First-principles data

With AM05, we obtain for Li2BaSrSb2 (P-3m1) a harmonic average of the effective mass of holes over crystal directions of 0.171 m0, a modulus of rigidity (Hill average) of 25.41 GPa, a VRH Young's modulus of 60.53 GPa, an elastic modulus C11 of 75.20 GPa and an elastic modulus C12 of 12.91 GPa.
With HSE06+D3(BJ), we obtain for ordered AuBr1.5Cl0.5 (#6) (at 2 GPa) (remark: doubtful: the run may have ended in a false, metastable or unconverged electronic or spin state) a DOS within ~0.2 eV of E_F of 0.527 states/eV per atom.
With PBEsol+U, we obtain for EuLaPt2Zn2 (#164) a DOS within ~0.2 eV of E_F of 0.591 states/eV per atom, an electron spin polarization in an energy window around E_F of 2.17 % and a highest spin moment of any atom of 6.712 μB.
Calculations on wolframite-type zinc tungsten oxide (uniaxial strain ε = -1% along [010]) with MACE-MPA-0+D3(BJ) (machine-learned potential) yield a volume of 11.3 A^3/atom. When unstrained ZnWO4 (P2/c) is measured, the volume is 11.03 Å³/atom (diffraction).
With DFT-LDA, we obtain for ordered Hf0.5Ti0.5GeO4 (#44) (remark: doubtful: it includes the strain energy of another functional's geometry) an E_f of -2.82 eV per atom.
Calculations on Ta2AuAl (Cmm2) with DFT (r2SCAN) yield a volume of 17.0 A^3/atom.
Calculations on VFeRhPt (#47) with DFT (r2SCAN) (remark: doubtful) yield a magnetic moment of 0.42 μ_B/atom.
With TASK, we obtain for BAl4As5 (#82) an electron effective mass m* of 0.32 m0.
With AM05, we obtain for LiScAlBiO6 (#146) (uniaxial strain ε = -3% along [1-100]) a volume of 11.0 A^3/atom.
Calculations on Rb3SbTe3 (R3m) with DFT (r2SCAN) yield a lowest q = 0 optical phonon frequency ν_opt (minus sign if imaginary) of 38.23 1/cm.
Calculations on ordered Sr0.5Ca0.5YAu2Zn2 (#12) with HSEsol yield a calculated E_gap of 0.00 eV.
Calculations on Cu2HgIn2S5 (Cm) with DFT (PBEsol) yield an E_f of -0.45 eV per atom.
Calculations on CdSc2O4 (#111) (constrained to the CdGa2O4 lattice) with DFT (r2SCAN) (remark: without LO-TO splitting) yield a highest-frequency Γ mode without LO–TO splitting of 702 1/cm.
With DFT (PBEsol), we obtain for Nb3CoIr2Al6 (#65) a DOS within ~0.4 eV of E_F of 0.374 states/eV per atom, a modulus of rigidity (Hill average) of 93.43 GPa, a VRH Young's modulus of 239.3 GPa, a highest phonon frequency at q = 0 for the cell used in the calculation of 394.4 1/cm, a ν_H of 0.281 and a v_L (polycrystal) of 6.033 km/s.
With DFT-LDA, we obtain for CdGaAsTe (R3m) (remark: doubtful: it includes the strain energy of another functional's geometry) an E_f of -0.22 eV per atom.
With DFT (r2SCAN), we obtain for TiVC (#31) a bulk resistivity at room temperature of 32.8 micro-ohm cm.
Calculations on TiMo3CN3 (#156) with RPA@r²SCAN yield an E_f of -0.63 eV per atom.
With PET-MAD-S 1.6 (machine-learned potential), we obtain for zinc-blende beryllium telluride (uniaxial strain ε = -1% along [001]) a volume of 22.6 A^3/atom.
With DFT (r2SCAN), we obtain for Ca2SiSe4 (#40) an E_f of -1.52 eV per atom.
Calculations on HfZr2O6 (#162) with DFT (r2SCAN) yield a harmonic average of the effective mass of holes over crystal directions of 1.096 m0.
With PET-OMAD-S (machine-learned potential), we obtain for IrAgCu3 (#8) (+3.6% (001) biaxial strain, out-of-plane dimension fixed) an energy relative to the unstrained structure of 41.37 meV atom⁻¹ and a mean in-plane stress (negative in compression) of 12.57 GPa.
With hybrid DFT (HSE06), we obtain for ordered Mg0.2Cd0.8O (#82) (uniaxial strain ε = -0.75% along [001]) a lowest q = 0 optical phonon frequency ν_opt (minus sign if imaginary) of 87.27 1/cm.
Calculations on C49 hafnium digermanide (uniaxial strain ε = -2% along [001]) with MACE-MPA-0 (machine-learned potential) yield a lowest q = 0 optical phonon frequency ν_opt (minus sign if imaginary) of 72.29 1/cm.
With hybrid DFT (HSE06), we obtain for MgLaY (#107) a volume of 31.8 A^3/atom.